- Sr3BiO (Pm-3m): DFT-HSE06 atomic volume 27.8 Å³ per atom
- LiRuF₆ (No. 149), biaxial ε∥ = +2.4%, (0001) plane: r2SCAN-L atomic volume 12.0 Å³ per atom
- Mg₂Cd₂S₃Te (No. 65): MS-PBEl atomic volume 21.5 Å³ per atom
- Ag₂Ga₂TeSe₃ (No. 5): DFT-r2SCAN atomic volume 26.3 Å³ per atom
- B₄PNSb₂ (No. 160): DFT-PBEsol atomic volume 13.4 Å³ per atom
- Zr3NbO8 (P-43m): DFT-r2SCAN atomic volume 11.1 Å³ per atom
- BaMgCd (No. 187): DFT-r2SCAN atomic volume 34.4 Å³ per atom
- Sr2CaAu3Si6 (C2/m): HISS atomic volume 21.1 Å³ per atom
- InAl₃P₃Sb (No. 25): DFT-HSE06 atomic volume 23.7 Å³ per atom
- Re (No. 223): TM atomic volume 14.8 Å³ per atom [measured: Re (P63/mmc): volume 14.71 Å³/atom (diffraction)]
- ZnAl₄As₄S (No. 160), biaxial ε∥ = +2.4%, (0001) plane: DFT-PBEsol atomic volume 23.0 Å³ per atom
- CaMgRh₂N₂ (No. 123): HSE12s atomic volume 14.5 Å³ per atom
- RbCdP (No. 194): DFT-PBEsol atomic volume 29.3 Å³ per atom
- NbMo4 (R-3m): r2SCAN-L atomic volume 16.2 Å³ per atom
- LaOH (F-43m): DFT-PBEsol atomic volume 14.8 Å³ per atom
- In4NP2Sb (P-4m2): DFT (LDA) atomic volume 24.0 Å³ per atom
- MgPb₂SnSe₂S₂ (No. 10): LC-ωPBE atomic volume 25.0 Å³ per atom
- Ba₂MgTe₂F₂ (No. 115): DFT-HSE06 atomic volume 28.3 Å³ per atom
- YCuAu2 (P4/mmm): DFT-HSE06 atomic volume 19.4 Å³ per atom
- SiC (No. 44), at 8 GPa: SCAN0 atomic volume 10.7 Å³ per atom [measured: SiC (R3m) at ambient pressure: volume 10.34 Å³/atom (diffraction)]
- NaAgFeBr₄ (No. 10): DFT-r2SCAN atomic volume 27.6 Å³ per atom
- CuSbTe (No. 62): PET-OMAD-S (machine-learned potential) atomic volume 27.9 Å³ per atom
- Zn2Cd3SSe4 (Imm2): DFT-PBEsol atomic volume 25.0 Å³ per atom
- CaY3Pt4Zn2 (C2): DFT-PBEsol atomic volume 20.1 Å³ per atom
- Mg₂Pb₃ (No. 166): DFT-HSE06 atomic volume 27.4 Å³ per atom
- Sn₂MgO₂Cl₂ (No. 12): rVV10 atomic volume 20.1 Å³ per atom
- Pb₃SnS₂Se₂ (No. 65), at 4 GPa: DFT-r2SCAN atomic volume 25.8 Å³ per atom
- Sb2Se2Te (R-3m): r2SCAN+D4 atomic volume 29.0 Å³ per atom [measured: Sb2Se2Te (R3m): volume 28.79 Å³/atom (diffraction)]
- MgZn₂Cd₃Se₃Te₃ (No. 8): PET-MAD-S 1.6 (machine-learned potential) atomic volume 29.4 Å³ per atom
- AuGaTe₂ (No. 122): r2SCAN0 atomic volume 29.4 Å³ per atom
- BaLuO₂Cl (No. 99): DFT-PBEsol atomic volume 21.7 Å³ per atom
- Ga₂AlNP₂ (No. 119), uniaxial [001] strain of +1.5%: DFT-r2SCAN atomic volume 17.1 Å³ per atom